First-principles data

HSE06 predicts that a neutral Cu vacancy in Rh3Cu [C2/m] (32-atom cell) has a density of states within about 0.4 eV of the Fermi level of 0.893 states/eV per atom. LDA gives a (101̄0)-cut slab of Be₂Re (ca. 11 Å thick) a work function of 4.8 eV. r²SCAN gives Pd substituting for Ni (Pd_Ni) (site 2 of 3) in Y₂Ni₄GeSb₃ [C222] (substitution level 1/12) a density of states within about 0.4 eV of the Fermi level of 0.433 states/eV per atom. PBEsol gives a (101̄0) slab of InNiF₆ [R3̄] (film 7.3 angstroms in thickness) an electron affinity of 8.2 eV. HSE06 gives As substituting for O (As_O) in Ba₂LaRuO₆ [R3̄] (substitution level 1/18) (remark: not the ground state) a net spin moment of the cell of 8 μB and a largest spin moment on one atom of 1.856 μB. BEEF-vdW predicts that B2 NiMn [Pm-3m] has a density of states within about 0.4 eV of the Fermi level of 0.702 states/eV per atom, a spin polarisation near the Fermi level of -52.11 % and a largest spin moment on one atom of 3.568 μB. HSE06 gives a neutral Ti-on-Nb antisite (Ti_Nb) in TiNbRu₂ [P4/mmm] (supercell size: 32 atoms, reference: pure elements) (remark: doubtful: it includes the strain energy of another functional's geometry) a formation energy of -1.5 eV. HSE06 predicts that Al substituting for Be (Al_Be) (next to 10 Be, 1 Ni and 3 Zn) in Be₆NiZn [R3̄m] (substitution level 1/24) has a density of states within about 0.4 eV of the Fermi level of 0.151 states/eV per atom. r²SCAN+D3(BJ)+SOC gives a (110) slab of Au₅In [P2/m] (film 5.7 angstroms in thickness) (remark: doubtful: the cells may differ in a second way, such as a distortion that only some of them made, so their differences needn't come from the stated change) a density of states within about 0.2 eV of the Fermi level of 0.283 states/eV per atom. PBEsol gives Pt₂CoNi₃Cu₆ [Cm] a density of states within about 0.4 eV of the Fermi level of 0.942 states/eV per atom, a spin polarisation near the Fermi level of -36.82 %, a largest spin moment on one atom of 1.591 μB and an energy of mixing from PtNi2Cu3 and PtCo2Cu3 in the Amm2 structure of 8.233 meV/atom. PBE0 gives a neutral Ga-on-Al antisite (Ga_Al) (site 1 of 2) in GaAl₂N₃ [C2/m] (periodic cell with 48 atoms) a theoretical widest gap near the Fermi level of 4.777 eV and a theoretical gap between filled and empty levels of 4.777 eV. Experiment gives GaAl2N3 (alloy, P63mc) a band gap of 4.87 eV (film, optical transmittance and reflectance). mBEEF gives BiSF [P3m1] (remark: doubtful: it includes the strain energy of another functional's geometry) a formation energy of -1.2 eV/atom. EAM (force field) predicts that ZrTiPd [P4/mmm] (remark: doubtful: it relaxed to a cell whose proportions differ from the given one's by over 8%) has a volume of 19 Å³/atom. PBE0 predicts that PbSnTe2 [P21/m] has a theoretical band gap of 1.2 eV. r²SCAN predicts that a neutral vacancy on the Sr sublattice (V_Sr) (18-fold site) in Sr₅Ga₉ [C2/m] (periodic cell with 42 atoms) has a mean outward shift of the defect site's first shell of neighbours of -0.019 Å and a largest shift of a host atom of 0.277 Å. LDA gives the (100) surface of Y5SiSe5 [C2/m] (12.1 Å film) (remark: doubtful: it includes the strain energy of another functional's geometry) a surface energy of 1.4 J/m2. HSEsol gives Cu4Si [I4/m] a theoretical band gap of 0.0 eV. HLE17 predicts that the (010) surface of Mg2Rh3Si [Cmmm] (6.3 Å film) (remark: doubtful) has a work function of 5.0 eV. r²SCAN gives Ti substituting for Ta (Ti_Ta) in TaNb₂AlB₈ [P6/mmm] (substitution level 1/4) a substitution energy of -1.5 eV. HSE06 predicts that a (112̄0) slab of ordered Rb₀.₅K₀.₅CdAs [P3̄m1] (film 11.3 angstroms in thickness) has a theoretical smallest direct gap of 1.112 eV. DD-RSH-CAM predicts that Ru substituting for Ta (Ru_Ta) in sodium tetrathiotantalate [I4̄2m] (substitution level 1/5) has a theoretical widest gap near the Fermi level of 3.044 eV, a theoretical gap between filled and empty levels of 3.044 eV, a net spin moment of the cell of 1 μB and a largest spin moment on one atom of 0.731 μB. r²SCAN+rVV10 predicts that Mg₃Sn₅O₈ [P4mm] has a mean electron effective mass of 0.58 m_e. r²SCAN gives a (010) slab of SrPt₂SnAs [P2₁/m] (film 8.9 angstroms in thickness) a work function of 4.0 eV. vdW-DF2 gives Y substituting for Hf (Y_Hf) (site 3 of 3) in Hf₅TiC₆ [P4/mmm] (substitution level 1/20) a substitution energy of 1.8 eV.